First-principles data

We ran GGA-PBEsol on Cd2RbCsBr6 [Fm-3m, No. 225] and found that its density is 4.676 g/cm³, its mean distance to the nearest neighbour is 2.963 Å, its lattice constant a is 10.94 Å, its mean distance from Cs to its 12 nearest neighbours is 3.869 Å and its mean distance from Rb to its 12 nearest neighbours is 3.869 Å.
We ran r²SCAN on the (11-20) surface plane of Al2NP [P3m1, No. 156] (film thickness 5.2 Å) and found that its mean distance to the nearest neighbour is 1.958 Å, its distance between the film's outermost nuclei is 4.306 Å and its shortest distance between two atoms is 1.798 Å.
We ran r2SCAN+D3(BJ) on Sb_Sn in α-tin(II) oxide (with 6.25% antimony) and found that its lattice constant a is 3.789 Å, its lattice constant c is 4.681 Å, its mean distance from the doped site to its 4 nearest neighbours is 2.103 Å and its change in volume per atom is -2.427 %.
When the (010) surface plane of monoclinic KO3Cl [P21/m, No. 11] (film thickness 5.6 Å) is calculated with PBE0@PBE, the computed smallest direct gap is 7.756 eV. In experiments on bulk KO3Cl (P21/m), the band gap is 8.0 eV (reflection and photoemission yield spectra).